Simulation summary

Compound	Space group	System	Theory	Remark	Result	experiment
MgZrAg(100) surface	P4/nmm, No. 129	11.5 Å thick film	r2SCAN	-	near-Fermi-level density of states (DOS, window half-width ≈ 0.2 eV) 0.598 states/eV per atom	-
3R-MoS2	R3m	I substituting for S (site 2 of 2), 1 in 32	r2SCAN+D3(BJ)	-	substitution energy E_sub 2.4 eV	-
ScAg3As2O7N	Cm, No. 8	long dopant–dopant distance	HSE06	-	lattice constant a 16.40 Å; unit-cell edge length b 5.781 Å; unit-cell edge length c 9.132 Å; d_min(N–N) 4.116 Å	-
Ag2Cu2Al	P3m1, No. 156	Au at the Cu position (site 4 of 4), x_Au = 25%	PBEsol+D3(BJ)	-	near-Fermi-level density of states (DOS, window half-width ≈ 0.4 eV) 0.294 states/eV per atom	-
ordered VSe0.25S0.75	Pm, No. 6	-	PET-OMat-S (machine-learned potential)	-	speed of sound (shear waves, polycrystal) 3.699 km s⁻¹; θD^el 504.7 K	-
Pt2Pd2Sn	-	(100) film, about 9 Å thick ({100} on the underlying tetragonal axes)	r2SCAN	-	near-Fermi-level density of states (DOS, window half-width ≈ 0.2 eV) 0.653 states/eV per atom	-
Au2Cu(10-10) surface	P-62m, No. 189	6.5 Å thick film	PBEsol	-	work function 5.1 eV	-
AlB2-type VB2	-	W at the vanadium position, x_W = 25%	LDA+SOC	-	near-Fermi-level density of states (DOS, window half-width ≈ 0.4 eV) 0.436 states/eV per atom	-
BaTlAs(11-20) surface	P3m1, No. 156	6.9 Å thick film	PBEsol	-	surface energy σ 0.5 J m⁻²	-
SrMg5Ni2	C2/m, No. 12	-	r2SCAN	-	atomic volume 22 Å³ per atom	-
SrIrNiSb2	P4/nmm	(100) surface, 9.1 Å film	HISS	doubtful: it includes the strain energy of another functional's geometry	surface energy σ 0.9 J m⁻²	-
Sc3Ir2Sn	P4/mmm, No. 123	-	r2SCAN+D3(BJ)-ATM	-	atomic volume 19 Å³ per atom	-
K2NaCdF6	I4/m, No. 87	Hg at the Cd position, on 1 of 4 sublattice sites	r2SCAN	-	substitution energy E_sub 1.9 eV	-
CaY4Pt5	-	slab model of the (101) surface, ~10 Å slab cut parallel to {510} of the cubic parent structure, with Pd occupying the outermost Pt sites	HSE06	-	calculated band gap Eg 0.0 eV	-
AgAlO2	P63/mmc	-	GW (G0W0@r2SCAN)	-	calculated maximum gap around the Fermi energy 2.940 eV; calculated energy gap between occupied and unoccupied states 2.940 eV	AgAlO2 (Pna21): band gap = 2.95 eV (powder)
Y2Pd6B	Fm-3m	-	r2SCAN-L	-	near-Fermi-level density of states (DOS, window half-width ≈ 0.4 eV) 0.410 states/eV per atom	-